Simulation summary

crystal, space group, experimental value, functional, remark, result
potassium sodium iodide K₅Na₃I₈, "R-3m, no. 166", -, r2SCAN+rVV10, -, mean atomic volume 39.0 Å3/atom
calcium manganese telluride CaMnTe₂, "P-3m1, no. 164", -, r2SCAN+rVV10, -, avg. Bader vol. (Ca) 14.4 Å3; avg. Bader vol. (Mn) 14.3 Å3; avg. Bader vol. (Te) 42.0 Å3
nickel silicide NiSi, "C2/m, no. 12", "NiSi (Pnma): Debye temperature = 497 K (single crystal, calorimetric, T^3 term of the low-temperature specific heat)", r2SCAN, "metallic, and in good metals electrons carry most of the heat", ratio of bulk to shear moduli (K/G) 2.40; longitudinal sound velocity 6.60 km/s; transverse elastic wave velocity vt 3.41 km/s; average speed of sound 3.82 km/s; Debye temperature TD 497 K; minimum lattice contribution to the thermal conductivity 1.4 W/m·K
intermetallic Sr₃Mg₇Pd₄, "C2/m, no. 12", -, r2SCAN, -, imaginary part of the interband dielectric function at 0.5 eV 101; imaginary part of the interband dielectric function at 0.75 eV 51; imaginary part of the interband dielectric function at 1 eV 36; imaginary part of the interband dielectric function at 1.25 eV 26; imaginary part of the interband dielectric function at 1.5 eV 18; imaginary part of the interband dielectric function at 2 eV 9.2